First-principles data

DFT-r2SCAN gives potassium chromium disulfide (#166) (nonmagnetic calculation) a V/N of 18.9 A^3/atom. In the lab, KCrS2 (R-3m) shows a volume of 19.99 Å³/atom (diffraction).
GFN1-xTB (tight binding) predicts that Pb5STe4 (#139) has a V/N of 28.7 A^3/atom.
Stillinger-Weber (force field) predicts that Hg2STe (#156) has a V/N of 29.0 A^3/atom.
DFT (LDA) predicts that lead titanate (#221) (external pressure of 5 GPa) has a V/N of 11.5 A^3/atom. As measured, PbTiO3 (P4mm) at ambient pressure has a volume of 12.66 Å³/atom (90 K, diffraction).
SevenNet-0 (machine-learned potential) gives HfGe2SiO8 (Pm) (-0.8% biaxial strain in the (001) plane) a V/N of 9.9 A^3/atom.
DFT-PBEsol predicts that TiFe (Pm-3m) (+2.4% biaxial strain in the (001) plane) has a V/N of 12.9 A^3/atom. In experiments on unstrained TiFe (Pm-3m), the volume is 13.18 Å³/atom (diffraction).
PW91 predicts that SiO2 (Fd-3m) (+2% biaxial strain in the (110) plane) has a V/N of 18.1 A^3/atom. When unstrained SiO2 (Fd-3m) is measured, the volume is 15.04 Å³/atom (diffraction).
MACE-MPA-0 (machine-learned potential) gives MnFe3Ni4 (#139) a V/N of 11.4 A^3/atom.